Calculated properties

- CsCuZrSe3 [Cmcm], neutral Zr vacancy, 36-atom cell: r2SCAN (remark: doubtful: the moment doesn't fit the electron count, so bands are partly filled on this k-mesh) total magnetic moment per cell 0.667 Bohr magnetons, maximum spin magnetic moment on a single atom 0.065 Bohr magnetons
- Y3RuGa3Ge2 [P31m], neutral Ga-on-Ge antisite, 27-atom cell: r2SCAN mean radial displacement of the defect's first coordination shell (positive outward) -0.019 angstrom, displacement d_max of the most displaced host atom 0.071 angstrom
- monoclinic CaZnAs (calcium zinc arsenide) [C2/m], (010) surface, 8.4 Å film: HSE12s ionization energy 3.4 eV
- trigonal Ru-Cu-Al compound Ru3CuAl2 [P-3m1]: r2SCAN V/N 13 Å^3/atom
- 4H-Ag [P63/mmc], Ca_Ag defect (site 2 of 2), 1 in 36: PBEsol (remark: doubtful) substitutional energy -0.7 eV
- cubic Co-Ni compound Co3Ni [Pm-3m], (111) surface, 6.0 Å film: LDA net magnetization 1.4 μ_B/atom
- orthorhombic InSbSe3 [Cmc21]: SCAN calculated lowest direct band-gap energy E_dir 1.171 eV; vs experiment: InSbSe3 (Pnma): band gap = 0.92 eV (optical measurement)
- monoclinic Rh-Cu compound Rh2Cu5 [C2/c], (001) surface, 10.0 Å film: HSE06 calculated energy band gap 0.0 eV
- CuO [P42/mmc]: N12 V/N 11 Å^3/atom; vs experiment: CuO (C2/c): volume = 10.13 Å³/atom (diffraction)
- Cu2P (copper phosphide), film with its surfaces parallel to the (111) planes, about 12 Å thick: PBEsol electron work function 4.8 eV
- AsP5, Te substituting for P (site 2 of 5) in a sheet, 1 in 25: HSE06 (remark: doubtful) electron work function 4.3 eV
- tetragonal Co-Zn-Al compound Co2ZnAl3 [P4/mmm], (110) surface, 4.0 Å film: r2SCAN maximum spin magnetic moment on a single atom 1.335 Bohr magnetons
- tetragonal Mo-Pt compound MoPt4 [I4/m], (100) surface, 12.4 Å film: HSE06 electron work function 5.3 eV
- monoclinic TiS3 (titanium sulfide) [P21/m], Ir_S defect (site 2 of 3), 1 in 24: mBEEF calculated largest energy gap near the Fermi level 0.502 eV, calculated occupied-unoccupied gap 0.032 eV; vs experiment: undoped TiS3 (P21/m): band gap = 1.3 eV
- triclinic Bi2S3 (bismuth sulfide) [P-1]: HSE06 calculated largest energy gap near the Fermi level 1.243 eV, calculated occupied-unoccupied gap 1.243 eV; vs experiment: Bi2S3 (Pnma): band gap = 1.3 eV (direct)
- trigonal Zr6VSb2 (zirconium vanadium antimonide) [P31m], In_Sb defect, 1 in 6: r2SCAN+rVV10 substitutional energy 1.4 eV
- SnZnSSe [P3m1]: HISS average electron effective mass 0.57 m0
- orthorhombic La-Pd-Cu-Sn compound La2PdCu3Sn4 [C222], Sb_Sn defect (site 2 of 3), 1 in 12: optB88-vdW average DOS within approximately ±0.4 eV of the Fermi level 0.418 states/eV per atom
- rhombohedral Mn3Co3Si2 (manganese cobalt silicide) [R3m], (11-20) surface, 5.9 Å film: HSE06 net magnetization 2.0 μ_B/atom
- tetragonal Yb4H4Br3Cl [I4mm]: HSE06 GH 11.19 GPa, E_Hill 26.27 GPa, energy of mixing ΔE_mix (reference states: YbHCl and YbHBr, both in space group P4/nmm) 3.348 meV/atom, νH 0.173, longitudinal wave speed cL in a polycrystal 2.103 km s⁻¹, polycrystalline transverse sound velocity 1.322 km s⁻¹
- ScTi3Co4Ni4 [Cm]: r2SCAN (remark: doubtful) average DOS within approximately ±0.4 eV of the Fermi level 0.994 states/eV per atom, degree of spin polarisation around EF -33.45 %, maximum spin magnetic moment on a single atom 1.484 Bohr magnetons
- tetragonal K-Sr-Cd-Bi compound K4SrCd3Bi4 [I-42m]: r2SCAN V/N 37 Å^3/atom
- orthorhombic InAlPAs [Pmm2]: mBJ calculated largest energy gap near the Fermi level 1.889 eV, calculated occupied-unoccupied gap 1.889 eV
- triclinic Ba2HgAsSb [P-1], Va_As^× defect, 30-atom cell: PBEsol calculated largest energy gap near the Fermi level 0.316 eV, calculated occupied-unoccupied gap 0.000 eV